DFT results

Task: estimate the r2SCAN+D4 result for B₂NP (Amm2) (at 3 gigapascals).
Answer: cell volume per atom 11.6 A^3/atom

Task: estimate the PET-OMAD-S (machine-learned potential) result for GeSi7 (Pm).
Answer: cell volume per atom 20.3 A^3/atom

Task: estimate the SevenNet-0 (machine-learned potential) result for La2NiZnSb4 (P-4m2) (-0.8% biaxial strain in the (110) plane).
Answer: cell volume per atom 25.1 A^3/atom

Task: estimate the PET-OMat-S (machine-learned potential) result for Co2CuAg (P3m1).
Answer: cell volume per atom 13.0 A^3/atom

Q: What does rigid-ion Morse (force field) give for BaTiO3 (Amm2) (+2% biaxial strain in the (001) plane) (remark: doubtful)?
A: The cell volume per atom is 13.2 A^3/atom.
Experiment gives unstrained BaTiO3 (Amm2) a volume of 12.87 Å³/atom (diffraction).

Task: estimate the MACE-MPA-0+D3(BJ) (machine-learned potential) result for CO₂ (P6₂22).
Answer: cell volume per atom 8.6 A^3/atom
When CO2 (Pa-3) is measured, the volume is 14.82 Å³/atom (150 K, diffraction).

Task: estimate the DFT (PBEsol) result for F₄LiV (I4₁md).
Answer: cell volume per atom 10.7 A^3/atom

Q: What does SevenNet-l3i5 (machine-learned potential) give for CdSb₂Sn (R3m)?
A: The cell volume per atom is 36.3 A^3/atom.

Q: What does MACE-MPA-0 (machine-learned potential) give for Au₂CdPr (Fm3̄m) (remark: not the ground state)?
A: The cell volume per atom is 23.3 A^3/atom.

Task: estimate the MACE-MPA-0 (machine-learned potential) result for GeO₆Te₂ (P2₁/c).
Answer: cell volume per atom 16.0 A^3/atom
In experiments on GeO6Te2 (P21/c), the volume is 14.81 Å³/atom (293 K, diffraction).

Task: estimate the SevenNet-l3i5 (machine-learned potential) result for GeSiO4 (Pmn21).
Answer: cell volume per atom 8.8 A^3/atom

Task: estimate the CHGNet 0.3.0 (machine-learned potential) result for H2PbAlO2F3 (P-1) (+2.4% biaxial strain in the (001) plane).
Answer: cell volume per atom 11.8 A^3/atom
Experimentally, unstrained H2PbAlO2F3 (P-1) has a volume of 11.03 Å³/atom (diffraction).

Q: What does PET-MAD-S 1.6 (machine-learned potential) give for Cd₃PbS₄ (R3m)?
A: The cell volume per atom is 27.5 A^3/atom.

Task: estimate the PET-OMAD-S+D3(BJ) (machine-learned potential) result for BiSbTe₃ (Pmc2₁) (ε_biax = -0.8% in the (001) plane).
Answer: cell volume per atom 29.9 A^3/atom

Task: estimate the PBE+D3(BJ) result for SnReS2Se2 (P3m1) (-2% uniaxial strain along [11-20]).
Answer: cell volume per atom 20.8 A^3/atom

Q: What does DFT (PBEsol) give for L12 MnPt₃ (ferromagnetic order)?
A: The cell volume per atom is 14.6 A^3/atom.
In experiments on MnPt3 (Pm-3m), the volume is 14.83 Å³/atom (diffraction).